First-principles data

| crystal | space group | case | measured | theory | result |
|---|---|---|---|---|---|
| Zr$_{3}$CdO | Pm$\bar{3}$m, #221 | - | - | DFT (r2SCAN) | heat of formation -1.2 eV atom⁻¹ |
| barium diselenide | I4/mcm, #140 | - | BaSe2 (C2/c): volume 33.10 Å³/atom (diffraction) | r2SCAN+rVV10 | atomic volume 31 Å³ per atom |
| (01$\bar{1}$5) Ge$_{2}$Te$_{3}$ surface | R$\bar{3}$m, #166 | - | - | r2SCAN+rVV10 | surface energy σ 0.3 J/m^2 |
| (1 1 0) magnesium arsenide surface | Fdd2, #43 | - | - | r2SCAN+rVV10 | surface energy σ 0.8 J/m^2 |
| TaNbN$_{3}$ | R$\bar{3}$, #148 | - | - | DFT (r2SCAN) | heat of formation -1.1 eV atom⁻¹ |
| Li$_{4}$Al$_{8}$Nb$_{3}$VN$_{16}$ | P2$_{1}$, #4 | - | - | DFT (r2SCAN) | heat of formation -1.3 eV atom⁻¹ |
| phosphorus oxynitride | I4$_{1}$/a, #88 | - | PON (cristobalite-type, I-42d): bulk modulus 80 GPa (298 K, rough Birch-Murnaghan fit to all P-V data, including above the 12-20 GPa transition, synchrotron X-ray diffraction compression) | r2SCAN, Reuss's bound at 300 K | r2SCAN Reuss-averaged bulk modulus at 300 K 11.3 GPa |
| CaSn$_{4}$Te$_{5}$ | I4/m, #87 | temperature: 600, bands: hse06, carriers: electrons, doping: 19 | - | AMSET without the carriers' screening of phonons (r2SCAN's bands fitted to HSE06's, with spin-orbit coupling) | fraction of electron scattering due to polar phonons in the pure crystal at 600 K 88 %; polar optical phonon scattering rate of electrons in the pure crystal at 600 K 80.2 per ps; thermoelectric power from AMSET for 10¹⁹ electrons/cm³ at 600 K -372 μV K⁻¹ |